Calculated properties

MgCdSe2 in R3m, no. 160 by r²SCAN (remark: doubtful: it includes the strain energy of another functional's geometry) => ΔEf -1.09 eV per atom
GaAlAsSb in R3m, no. 160 by WC => ΔEf -0.20 eV per atom
ZrSiC2 in P3m1, no. 156 by GGA-PBEsol => ΔEf -0.06 eV per atom
HgZnSe2 in P3m1, no. 156 by optB88-vdW => ΔEf -0.46 eV per atom
Ba3WO6 in R-3, no. 148 by GGA-PBEsol => ΔEf -2.69 eV per atom
V2CrO3F6 in Cc, no. 9 by PBE+U => ΔEf -2.78 eV per atom
Ta3TiC4 in Pm-3m, no. 221 by GGA-PBE => ΔEf -0.76 eV per atom
WMoCuAl5 in P4/mmm, no. 123 by SevenNet-0 (machine-learned potential) => ΔEf -0.22 eV per atom
InGaAl2O6 in Cm, no. 8 by SevenNet-0 (machine-learned potential) => ΔEf -2.30 eV per atom
CuGeSb2Te5 in P3m1, no. 156 by PET-OMat-S (machine-learned potential) (remark: doubtful: it includes the strain energy of another functional's geometry) => ΔEf -0.07 eV per atom
LuTaO4 in P21, no. 4 by MS2 (remark: doubtful: it includes the strain energy of another functional's geometry) => ΔEf -3.39 eV per atom
Ta3NbC4 in Cmmm, no. 65 by GGA-PBEsol => ΔEf -0.67 eV per atom
MoReS2Se2 in P3m1, no. 156 by r²SCAN (remark: doubtful: it includes the strain energy of another functional's geometry) => ΔEf -0.52 eV per atom
SiC in Pmma by GGA-PBEsol => ΔEf 0.47 eV per atom; vs observed: SiC (β, cubic, F-43m): formation enthalpy = -65.3 kJ/mol, or -0.338 eV/atom (298 K)
CaHgFe4O8 in R3m, no. 160 by rSCAN (remark: doubtful: it includes the strain energy of another functional's geometry) => ΔEf -1.62 eV per atom
Ag2PdGeO4 in I-4m2, no. 119 by SevenNet-l3i5 (machine-learned potential) => ΔEf -0.44 eV per atom
ZrTiO4 in P21, no. 4 by DFT-LDA => ΔEf -3.65 eV per atom; vs observed: ZrTiO4 (orthorhombic alpha-PbO2 type, disordered, Pbcn): formation enthalpy = -3.481 eV/atom (powder, 298 K, oxide-melt solution calorimetry with tabulated oxide enthalpies)
Mg5ZnO6 in C2/m by r²SCAN (remark: doubtful: it includes the strain energy of another functional's geometry) => ΔEf -2.79 eV per atom
Cd3PbS3Se in P3m1, no. 156 by r²SCAN (remark: doubtful: it includes the strain energy of another functional's geometry) => ΔEf -0.70 eV per atom
CaIn2Si2 in P4mm, no. 99 by r²SCAN (remark: doubtful: it includes the strain energy of another functional's geometry) => ΔEf 0.02 eV per atom
InBiS2 in P-6m2, no. 187 by GGA-PBEsol => ΔEf -0.12 eV per atom
Al3NPAs in P3m1, no. 156 by r²SCAN => ΔEf -0.68 eV per atom
Lu2CuS4 in I4/mmm by SevenNet-0 (machine-learned potential) => ΔEf -1.20 eV per atom
Nb2CSi in Pmmn, no. 59 by r²SCAN => ΔEf -0.38 eV per atom